r2SCAN run on cerussite (PbCO3) (space group Pnma) (remark: without LO-TO splitting) finished: highest phonon wavenumber at q = 0 (without LO–TO splitting) = 1494 cm-1; vs experimental value: highest zone-centre phonon 1477 cm⁻¹ (298 K, Raman spectroscopy)